{"formula": "aluminum tungsten oxide (Al6WO12)", "sg": "R-3", "xc": "HSE06", "theoretical bandgap [eV]": 4.61}
{"formula": "Nb4V2CN", "sg": "P-3m1", "xc": "MACE-MPA-0 (machine-learned potential)", "atomic volume [A^3/atom]": 14.2}
{"formula": "ScFeO3", "sg": "Amm2", "case": "on the lattice of TiFeO3", "xc": "r²SCAN", "lowest ω_opt(Γ) (< 0 if imaginary) [cm⁻¹]": 158.9}
{"formula": "Al4P2AsSb", "sg": "R3m", "xc": "GFN1-xTB (tight binding)", "atomic volume [A^3/atom]": 22.2}
{"formula": "ScCu4In", "sg": "F-43m", "case": "+2.4% uniaxial strain along [001], other dimensions held", "xc": "r²SCAN", "theoretical bandgap [eV]": 0.00}
{"formula": "SiC", "sg": "P-6m2", "case": "-3% [0001] uniaxial strain", "xc": "rev-vdW-DF2", "atomic volume [A^3/atom]": 13.4, "experiment": "unstrained SiC (R3m): volume = 10.33 Å³/atom (diffraction)"}
{"formula": "LaInOSe2", "sg": "Aem2", "xc": "PBE0", "theoretical smallest direct gap [eV]": 2.681}
{"formula": "BiNbO4", "sg": "Cmc21", "xc": "HSE06", "lowest ω_opt(Γ) (< 0 if imaginary) [cm⁻¹]": -111.3}
{"formula": "calcium oxide (CaO)", "case": "under biaxial strain of +1.6% in the (111) plane, other dimensions fixed", "xc": "r2SCAN+D3(BJ)-ATM", "remark": "without LO-TO splitting", "maximum zone-center phonon frequency (no LO-TO splitting) [cm⁻¹]": 268, "experiment": "unstrained CaO (Fm-3m): highest zone-centre phonon = 295 cm⁻¹ (infrared dielectric response)"}
{"formula": "Au4SnIn", "sg": "Cmmm", "xc": "PET-OMat-S (machine-learned potential)", "remark": "without LO-TO splitting", "maximum zone-center phonon frequency (no LO-TO splitting) [cm⁻¹]": 135}
{"formula": "scandium indium aluminum nitride (Sc2InAl3N6)", "sg": "P-3m1", "case": "+1.6% equibiaxial strain in (0001)", "xc": "r²SCAN", "theoretical bandgap [eV]": 1.63}
{"formula": "CdZn3Te2S2", "sg": "Amm2", "xc": "r2SCAN+D3(BJ)", "atomic volume [A^3/atom]": 24.9}
{"formula": "WSeTe", "sg": "Pm", "xc": "r2SCAN+D3(BJ)", "formation enthalpy [eV atom⁻¹]": -0.33}
{"formula": "cesium lithium arsenide (CsLi2As)", "sg": "Pmmn", "xc": "DD-RSH-CAM", "theoretical bandgap [eV]": 1.78}
{"formula": "In2BiSbS6", "sg": "Pmn21", "xc": "r²SCAN", "ρ [g cm⁻³]": 5.080, "mean nearest-neighbor separation [Å]": 2.573, "a [Å]": 3.892, "lattice parameter b [Å]": 9.383, "c-axis lattice parameter [Å]": 13.48, "mean nearest-neighbour (NN) distance of antimony for a coordination number of 3 [Å]": 2.561}
{"formula": "HfZrO4", "sg": "P-4m2", "case": "+1.5% shear strain between [001] and [110]", "xc": "PBEsol", "energy relative to the unstrained structure [meV atom⁻¹]": 0.239, "shear stress τ [GPa]": 0.447}
{"formula": "lanthanum indium telluride (LaInTe2)", "sg": "R3m", "xc": "r²SCAN", "conduction-band effective mass [m₀]": 0.67}
{"formula": "YAlWO6", "sg": "P312", "xc": "LAK", "m_h* (harmonic average over directions) [m₀]": 1.832}
{"formula": "strontium gallium oxide (Sr3Ga2O6)", "sg": "I4/mmm", "xc": "SevenNet-0 (machine-learned potential)", "remark": "without LO-TO splitting", "maximum zone-center phonon frequency (no LO-TO splitting) [cm⁻¹]": 614}
{"formula": "barium scandium hafnium oxide (Ba2ScHfO6)", "sg": "Fm-3m", "xc": "LDA", "formation enthalpy [eV atom⁻¹]": -3.43}
{"formula": "MgHfZrPd intermetallic", "sg": "P4mm", "xc": "WC", "theoretical bandgap [eV]": 0.00}
{"formula": "rock-salt YN", "sg": "Fm-3m", "case": "+0.5% biaxial strain in the (001) plane", "xc": "HSE06", "atomic volume [A^3/atom]": 14.6, "experiment": "unstrained YN (Fm-3m): volume = 14.50 Å³/atom (diffraction)"}
{"formula": "strontium telluride (SrTe)", "sg": "P63/mmc", "case": "at a pressure of 1.5 GPa", "xc": "PBEsol", "ε_s": 11.3}
{"formula": "Zr3Sb2O3", "sg": "Cmcm", "xc": "SevenNet-l3i5 (machine-learned potential)", "remark": "doubtful: it relaxed to a cell whose proportions differ from the given one's by over 8%", "formation enthalpy [eV atom⁻¹]": -1.69}